{"compound": "V2N3", "space_group": "P-3m1", "method": "PET-OMat-S (machine-learned potential)", "average volume per atom [Å^3/atom]": 9}
{"compound": "KMgH3", "space_group": "Pm-3m", "observed": "volume 13.04 Å³/atom (diffraction)", "method": "PBE+D3", "average volume per atom [Å^3/atom]": 13}
{"compound": "MnFePd3Ni3", "space_group": "Pmm2", "method": "PET-OMat-S (machine-learned potential)", "average volume per atom [Å^3/atom]": 13}
{"compound": "Pb2Si3C5", "space_group": "P3m1", "method": "GGA-PBE", "average volume per atom [Å^3/atom]": 14}
{"compound": "CoCu3", "space_group": "R-3m", "method": "AM05", "average volume per atom [Å^3/atom]": 11}
{"compound": "TiSiC2", "space_group": "P3m1", "method": "MACE-MPA-0 (machine-learned potential)", "average volume per atom [Å^3/atom]": 12}
{"compound": "Au", "space_group": "Fm-3m", "observed": "volume 16.88 Å³/atom (293 K, diffraction)", "method": "DFT-LDA", "average volume per atom [Å^3/atom]": 17}
{"compound": "Ge8SSe7", "space_group": "Pm", "method": "rev-vdW-DF2", "average volume per atom [Å^3/atom]": 23}
{"compound": "B2 PtAl", "space_group": "Pm-3m", "system": "+1.5% biaxial strain in the (001) plane", "method": "DFT-LDA", "average volume per atom [Å^3/atom]": 14}
{"compound": "Al2O3", "space_group": "R3m", "system": "at 7.5 GPa", "observed": "Al2O3 (R-3c) at ambient pressure: volume 8.50 Å³/atom (diffraction)", "method": "GGA-PBEsol", "average volume per atom [Å^3/atom]": 9}
{"compound": "Sn5MgO6", "space_group": "P4mm", "system": "+2.25% biaxial strain in the (001) plane", "method": "DFT-LDA", "average volume per atom [Å^3/atom]": 17}
{"compound": "Mg3Cu2O4Cl2", "space_group": "I4/mmm", "system": "at 6 GPa", "method": "r²SCAN", "average volume per atom [Å^3/atom]": 12}
{"compound": "Al5AsSb4", "space_group": "P4/mmm", "method": "PET-OMAD-S (machine-learned potential)", "average volume per atom [Å^3/atom]": 21}
{"compound": "t-ZrO2", "system": "+3% biaxial strain in the (110) plane", "observed": "unstrained ZrO2 (P42/nmc): volume 11.16 Å³/atom (diffraction)", "method": "PET-OMat-S (machine-learned potential)", "average volume per atom [Å^3/atom]": 12}
{"compound": "Sn2CdHgTe4", "space_group": "Cm", "method": "PET-OMat-S (machine-learned potential)", "average volume per atom [Å^3/atom]": 34}
{"compound": "Hg2Zn2S3Se", "space_group": "P3m1", "method": "Stillinger-Weber (force field)", "average volume per atom [Å^3/atom]": 23}
{"compound": "Au3In5Sn3Sb", "space_group": "Amm2", "system": "+1.5% biaxial strain in the (001) plane", "method": "MACE-MPA-0 (machine-learned potential)", "average volume per atom [Å^3/atom]": 27}
{"compound": "Sr2NbTiO6", "space_group": "I4/m", "method": "GGA-PBEsol", "average volume per atom [Å^3/atom]": 12}
{"compound": "monoclinic BaBiO3", "space_group": "C2/m", "observed": "volume 16.42 Å³/atom (diffraction)", "method": "r²SCAN", "average volume per atom [Å^3/atom]": 17}
{"compound": "InGaNAs", "space_group": "R3m", "system": "+1% biaxial strain in the (11-20) plane", "method": "DFT-LDA", "average volume per atom [Å^3/atom]": 19}
{"compound": "rutile IrO2", "observed": "volume 10.68 Å³/atom (diffraction)", "method": "CHGNet 0.3.0 (machine-learned potential)", "average volume per atom [Å^3/atom]": 11}
{"compound": "WO", "space_group": "Pm-3m", "method": "r2SCAN+rVV10", "average volume per atom [Å^3/atom]": 12}
{"compound": "rock-salt VH", "space_group": "Fm-3m", "method": "GGA-PBEsol", "average volume per atom [Å^3/atom]": 7}
{"compound": "RhCoIr2", "space_group": "C2/m", "method": "GGA-PBE", "remark": "not the ground state", "average volume per atom [Å^3/atom]": 14}